Q: What does GFN1-xTB (tight binding) give for SnSi5C6 (R3)?
A: The bulk modulus B is 192 GPa.

Task: estimate the MACE-MPA-0 (machine-learned potential) result for CdGeSi₂O₇ (C2).
Answer: bulk modulus B 158 GPa

Q: What does SevenNet-0 (machine-learned potential) give for ordered Ta<sub>0.5</sub>Nb<sub>0.5</sub>N (P3m1, No. 156)?
A: The bulk modulus B is 209 GPa.

In the lab, Al (Fm-3m) shows a bulk modulus of 76 GPa (fcc).
Q: What does DFT-PBEsol give for aluminum?
A: The bulk modulus B is 83 GPa.

Task: estimate the DFT-PBE result for ordered Ga<sub>0.75</sub>Al<sub>0.25</sub>Sb (P3m1, No. 156).
Answer: bulk modulus B 45 GPa

Task: estimate the DFT-PBE result for SrPbO2 (P4/mmm).
Answer: bulk modulus B 87 GPa

Task: estimate the PET-OMat-S (machine-learned potential) result for WTeO<sub>6</sub> (P4/mmm, No. 123).
Answer: bulk modulus B 182 GPa

Task: estimate the PET-OMat-S (machine-learned potential) result for AlZr<sub>2</sub>N MAX phase.
Answer: bulk modulus B 127 GPa

Q: What does SevenNet-0+D3(BJ) (machine-learned potential) give for GaScYN<sub>3</sub> (P3m1, No. 156)?
A: The bulk modulus B is 207 GPa.

As measured, SiO2 (P41212) has a bulk modulus of 11.5 GPa (α-cristobalite (cristobalite I)).
Q: What does DFT (LDA) give for alpha-cristobalite silica?
A: The bulk modulus B is 11 GPa.

Q: What does DFT-PBEsol give for ScMgSe<sub>2</sub>I (I-4m2, No. 119)?
A: The bulk modulus B is 44 GPa.

Q: What does PBEsol+D3(BJ) give for Ga4SbAs3 (P-43m) (on the lattice of In4SbAs3)?
A: The bulk modulus B is 22 GPa.

In the lab, CdAl2Se4 (I-4) shows a bulk modulus of 52.1 GPa (at room temperature, by high-pressure x-ray diffraction).
Task: estimate the PET-OMat-S (machine-learned potential) result for CdAl2Se4 (Fd-3m) (on the lattice of CdCr2Se4).
Answer: bulk modulus B 71 GPa

Q: What does DFT-PBE give for magnesium tin nitride (P3m1, No. 156) (on the lattice of MgGeN2)?
A: The bulk modulus B is 221 GPa.

Q: What does MACE-MPA-0 (machine-learned potential) give for Sn<sub>2</sub>AuCoZr<sub>2</sub> (R3m, No. 160)?
A: The bulk modulus B is 123 GPa.

Q: What does SevenNet-0 (machine-learned potential) give for NbZrSr<sub>2</sub>O<sub>6</sub> (P4/mmm, No. 123)?
A: The bulk modulus B is 157 GPa.

Q: What does PET-OMat-S (machine-learned potential) give for InCuAgPt (Pmmm, No. 47)?
A: The bulk modulus B is 124 GPa.

Q: What does SevenNet-l3i5 (machine-learned potential) give for Ni<sub>2</sub>CoMnB<sub>4</sub> (Pm, No. 6)?
A: The bulk modulus B is 279 GPa.

Q: What does DFT-PBEsol give for Ag<sub>6</sub>MgCl<sub>8</sub> (Fm-3m, No. 225)?
A: The bulk modulus B is 47 GPa.

Q: What does DFT-PBEsol give for SnTi<sub>2</sub>CaO<sub>6</sub> (P4/mmm, No. 123)?
A: The bulk modulus B is 190 GPa.

Task: estimate the PET-OMat-S (machine-learned potential) result for diindium pentatelluride (I4/m, No. 87).
Answer: bulk modulus B 15 GPa

Q: What does r2SCAN+D3(BJ) give for LuOBiS<sub>2</sub> (P4/nmm, No. 129)?
A: The bulk modulus B is 74 GPa.

Task: estimate the DFT-PBE result for LiNaClBr (R3m, No. 160).
Answer: bulk modulus B 25 GPa

In experiments on GeS (alpha-SnS type, Pnma), the bulk modulus is 40.7 GPa.
Task: estimate the DFT-r2SCAN result for rock-salt GeS (Fm-3m).
Answer: bulk modulus B 68 GPa